monoclinic LiMgZn₂GaO₅ (space group P2₁, no. 4) by DFT (r2SCAN) => mean atomic volume 11.4 Å³ per atom
triclinic Na₁₅Mg₄Al₇Sn₄O₃₀ (space group P1, no. 1) by DFT (r2SCAN) => mean atomic volume 13.5 Å³ per atom
potassium β-alumina (KAl₁₁O₁₇) by DFT (r2SCAN) => mean atomic volume 10.6 Å³ per atom
monoclinic Zr₃TiC₄ (space group C2/m, no. 12) by DFT (r2SCAN) => mean atomic volume 12.4 Å³ per atom
tetragonal AgCuAuTaTe₄ (space group P-42m, no. 111) by r2SCAN+rVV10 => mean atomic volume 29.1 Å³ per atom
La2TeO6 (space group P321) by DFT (r2SCAN) => mean atomic volume 15.5 Å³ per atom
SrCaSe2 (space group R-3m) by r2SCAN+rVV10 => mean atomic volume 28.1 Å³ per atom
orthorhombic HfFe₆Ge₆ (space group Immm, no. 71) by DFT (r2SCAN) => mean atomic volume 13.8 Å³ per atom [expt.: HfFe6Ge6 (P6/mmm): volume = 13.48 Å³/atom (diffraction)]